Calculated properties

| Formula | Symmetry | Case | Functional | Remark | Result | experiment |
|---|---|---|---|---|---|---|
| HfGeN2O | Cc, No. 9 | -1% biaxial strain in the (001) plane | DFT-HSE06 | doubtful | hole effective mass m_h* harmonically averaged over directions 2.805 m0 | - |
| silver copper chloride (Ag3CuCl8) | R-3m, No. 166 | - | DFT-r2SCAN | - | volume per atom 21.3 Å3/atom | - |
| hafnium cadmium carbide (Hf3CdC2) | P63/mmc, No. 194 | - | DFT-PBEsol | - | calculated energy band gap 0.00 eV | - |
| PtNi7 | P-6m2 | +1.2% biaxial strain in the (0001) plane | PBEsol+DMFT | - | largest local d moment surviving at long times in the paramagnet 0.466 μ_B; maximum instantaneous local moment of a d shell 1.052 μ_B; effective mass enhancement 2.345 | - |
| LiLa2CuO2S2 | P-4m2 | - | DFT-PBEsol | - | lowest optical phonon frequency at Γ (imaginary shown as negative) 75.36 cm-1; average ε_∞ 6.523; polarization-averaged long-wavelength refractive index 2.554; optical birefringence (extraordinary minus ordinary) -0.132 | - |
| strontium magnesium tin selenide (SrMgSn2Se4) | Cmmm, No. 65 | +3% biaxial strain in the (100) plane | r2SCAN-L | - | energy relative to the unstrained structure 12.57 meV atom⁻¹; mean biaxial stress (tension positive) 2.615 GPa | - |
| Pb3Zn4S7 | Cm | - | DFT-PBEsol | - | volume per atom 24.3 Å3/atom | - |
| Si3Ge6C | R3m, No. 160 | -1% uniaxial strain along [0001] | PET-OMat-S (machine-learned potential) | - | volume per atom 20.2 Å3/atom | - |
| TiPd2Ag4 | C2/m | at 10 GPa | DFT-r2SCAN | - | length of lattice vector a 9.232 angstrom; unit-cell parameter b 3.723 angstrom; cell parameter along the c axis 6.271 angstrom; density 10.73 g/cc; average distance from each atom to its closest neighbor 2.678 angstrom; shortest Ti nearest-neighbour distance 2.636 angstrom | - |
| TiW2SiC4 | P3m1, No. 156 | - | DFT-PBEsol | - | elastic constant C33 346.0 GPa; elastic constant C44 46.63 GPa; ν_H 0.373; polycrystalline longitudinal sound velocity 5.953 km/s; v_t (polycrystal) 2.676 km/s; Debye temperature from elastic constants 391.8 K | - |
| Ge4SiC3 | Pmm2, No. 25 | at 2 GPa | rev-vdW-DF2 | - | volume per atom 16.5 Å3/atom | - |
| PdSBr | C2/m, No. 12 | - | vdW-DF-cx | - | E_form -0.51 eV/atom | - |
| Y4S3O4 | Amm2, No. 38 | - | DFT-r2SCAN | - | E_form -3.22 eV/atom | - |
| manganese germanide (Mn3Ge) | Pm-3m, No. 221 | +4.5% shear strain between [001] and [110] | WC | - | D(E) averaged from about 0.2 eV below to about 0.2 eV above E_F 1.127 states/eV per atom; ⟨v_F⟩ 1.828 10⁵ m/s; spin polarization around the Fermi energy 63.80 %; highest spin moment of any atom 1.655 μ_B | unstrained Mn3Ge (hexagonal, breathing kagome, P63/mmc): ordered moment 2.2 μB (for Mn, 10 K, polarized neutron diffraction) |
| Mn2Fe4CoNi5 intermetallic | Pmm2, No. 25 | +1% uniaxial strain along [010] | DFT-HSE06 | - | calculated energy band gap 0.00 eV | - |
| ScBiSb2S3Te3 | Pm | - | r2SCAN+D3(BJ) | - | calculated smallest direct gap 0.946 eV | - |
| Al4SnSb2Se | I-42m | - | DFT-HSE06 | - | calculated smallest direct gap 1.563 eV; hole effective mass m_h* harmonically averaged over directions 0.295 m0 | - |
| barium lanthanum yttrium carbide (Ba8LaYC10) | P4, No. 75 | - | MACE-MPA-0 (machine-learned potential) | doubtful: it relaxed to a cell whose proportions differ from the given one's by over 8% | E_form 1.09 eV/atom | - |
| Ir3Co2 intermetallic | Cmmm, No. 65 | - | PET-OMat-S (machine-learned potential) | - | Hill-averaged shear modulus G_H 139.7 GPa; VRH Young's modulus 354.8 GPa; ν_H 0.270; polycrystalline longitudinal sound velocity 5.030 km/s; v_t (polycrystal) 2.823 km/s; Debye temperature from elastic constants 396.2 K | - |
| Au8Ag3 | C2/m | +3% biaxial strain in the (001) plane | DFT-r2SCAN | doubtful: the k-mesh, or the interpolation on it, may be too coarse | D(E) averaged from about 0.4 eV below to about 0.4 eV above E_F 0.251 states/eV per atom | - |
| ordered Cd0.8Zn0.2S | I-4m2, No. 119 | - | DFT (LDA) | - | electron effective mass 0.12 m0 | - |
| Cr4BC | I422 | +0.8% biaxial strain in the (001) plane | DFT-r2SCAN | - | volume per atom 9.1 Å3/atom | - |
| Ti3Te4 | R-3 | - | PET-OMat-S (machine-learned potential) | - | lowest optical phonon frequency at Γ (imaginary shown as negative) 60.84 cm-1 | - |
| CsGeBiBr6 | P312, No. 149 | - | HISS | - | electron effective mass 0.66 m0 | - |
| L12 Ru3Nb | - | - | DFT-PBEsol | - | volume per atom 14.3 Å3/atom | - |
| UNi4Al intermetallic | F-43m, No. 216 | - | r2SCAN+rVV10 | - | volume per atom 13.1 Å3/atom | - |
| GaIn3Se3S | Cm, No. 8 | -2% biaxial strain in the (100) plane | r2SCAN+D3(BJ) | - | electron effective mass 0.17 m0 | - |
| magnesium zirconium titanium oxide (Mg2ZrTiO6) | P4/mmm, No. 123 | - | DFT-r2SCAN | - | electron effective mass 0.32 m0 | - |
| Pb4Po3Te | Pm-3m | - | DFT-r2SCAN | - | E_form -0.40 eV/atom | - |
| SrMgPd2Cd intermetallic | I-4m2, No. 119 | - | DFT-PBEsol | - | lowest optical phonon frequency at Γ (imaginary shown as negative) 85.03 cm-1 | - |
| C8H7PO2 | P21, No. 4 | - | DFT-r2SCAN | - | calculated energy band gap 2.72 eV | - |
| lutetium scandium antimonide (Lu3ScSb4) | Pm-3m, No. 221 | +1.5% uniaxial strain along [111] | DFT-r2SCAN | doubtful | energy relative to the unstrained structure 0.262 meV atom⁻¹ | - |